Simulation summary

* InSn (Cmme), at 1.5 GPa: MACE-MPA-0 (machine-learned potential) (remark: doubtful: it relaxed to a cell whose proportions differ from the given one's by over 8%) mean atomic volume 27 Å^3/atom
* HfNi2Si2 (I4/mmm), +2% uniaxial strain along [001]: RPBE mean atomic volume 14 Å^3/atom
* rhombohedral AlBiO₃ (R3c, #161): DFT (PBE) mean atomic volume 11 Å^3/atom
* C₂GePb₃ (P3m1, #156), at 3 GPa: DFT-LDA mean atomic volume 20 Å^3/atom
* Co₂FePd (P2/m, #10): EAM (force field) mean atomic volume 12 Å^3/atom
* N₃NbZr₂ (I4/mmm, #139), +1% [001] uniaxial strain: DFT (PBE) mean atomic volume 12 Å^3/atom
* Al₆CoFe₂Nd₃ (R3̄m, #166): DFT (PBE) mean atomic volume 19 Å^3/atom
* ordered Sn₀.₅Ge₀.₂₅Si₀.₂₅ (R3m, #160): DFT (PBE) mean atomic volume 29 Å^3/atom
* Na₆S₄Zn (P6₃mc, #186): DFT (PBEsol) mean atomic volume 21 Å^3/atom
* C₃Hf₃PZr (Pmmm, #47): MACE-MPA-0 (machine-learned potential) mean atomic volume 14 Å^3/atom
* Li2ZrF6 (P-31m): CHGNet 0.3.0 (machine-learned potential) mean atomic volume 12 Å^3/atom; vs measured: volume = 11.09 Å³/atom (diffraction)
* CRe₂SiY (Cmcm, #63): rSCAN mean atomic volume 16 Å^3/atom
* AlAuSe₂ (P3̄m1, #164): DFT-LDA mean atomic volume 19 Å^3/atom
* Ga3AlN4 (P3m1), +1% biaxial strain in the (10-10) plane: PET-OMat-S (machine-learned potential) mean atomic volume 12 Å^3/atom
* 4H-ZnS (P63mc), -3% biaxial strain in the (0001) plane: DFT (PBE) mean atomic volume 19 Å^3/atom; vs measured: unstrained ZnS (4-layer polytype, P63mc): volume = 19.81 Å³/atom (diffraction)
* potassium iodide (P6₃/mmc, #194): PBE+D3(BJ) mean atomic volume 43 Å^3/atom; vs measured: KI (Fm-3m): volume = 44.09 Å³/atom (diffraction)
* NiPdPtRu (Pmmm, #47): DFT (PBEsol) mean atomic volume 13 Å^3/atom
* Fe₇Ni (P6̄m2, #187), -1% [0001] uniaxial strain: PET-OMat-S (machine-learned potential) mean atomic volume 10 Å^3/atom
* alpha-anhydrous magnesium chloride (R3̄m, #166), biaxial ε∥ = +1%, (0001) plane: PBEsol+D3(BJ) mean atomic volume 21 Å^3/atom; vs measured: unstrained MgCl2 (R-3m): volume = 21.88 Å³/atom (diffraction)
* chalcopyrite MgSiP2 (I-42d): PET-OMAD-S (machine-learned potential) mean atomic volume 21 Å^3/atom; vs measured: volume = 20.65 Å³/atom (diffraction)
* OSn₆ (P3̄1m, #162), at 8 GPa: DFT (PBEsol) mean atomic volume 21 Å^3/atom
* Mg3SnSi2N6 (P31m), +2% biaxial strain in the (11-20) plane: PET-OMAD-S (machine-learned potential) mean atomic volume 12 Å^3/atom
* TiNbCN (R3m): SevenNet-l3i5 (machine-learned potential) mean atomic volume 11 Å^3/atom
* thorium disilicide (I4/mmm, #139): r2SCAN+SOC mean atomic volume 21 Å^3/atom; vs measured: ThSi2 (P6/mmm): volume = 19.35 Å³/atom (diffraction)
* titanium monosilicide (Cmmm, #65): DFT (PBE) mean atomic volume 15 Å^3/atom
* HfPtS₄ (P2/m, #10), biaxial ε∥ = +2%, (100) plane: PBE+D3(BJ) mean atomic volume 20 Å^3/atom
* ClNPt₂ (P4̄m2, #115), biaxial ε∥ = -1.6%, (001) plane: PET-OMat-S (machine-learned potential) mean atomic volume 15 Å^3/atom
* AsGa₂In₂N₃ (Pmm2, #25): MACE-MPA-0 (machine-learned potential) mean atomic volume 16 Å^3/atom
* LaZn (Pm-3m): DFT (PBEsol) mean atomic volume 25 Å^3/atom; vs measured: volume = 26.37 Å³/atom (diffraction)
* indium pyrosilicate (C2/m, #12): DFT (PBEsol) mean atomic volume 12 Å^3/atom; vs measured: volume = 11.89 Å³/atom (300 K, diffraction)
* anatase-type zirconium(IV) oxide: r2SCAN meta-GGA mean atomic volume 14 Å^3/atom; vs measured: ZrO2 (P21/c): volume = 11.72 Å³/atom (diffraction)
* CdPb₂SeTe₂ (I4mm, #107), biaxial ε∥ = +1%, (001) plane: DFT (PBE) mean atomic volume 32 Å^3/atom